Computed values

- cubic LaAlO3 in Pm-3m: GW (G0W0 from PBE) calculated smallest direct gap 4.971 eV; vs expt.: LaAlO3 (R-3c): band gap = 5.6 eV (single crystal, optical measurement)
- NiVSi in F-43m, No. 216: DFT (r2SCAN) formation energy -0.37 eV per atom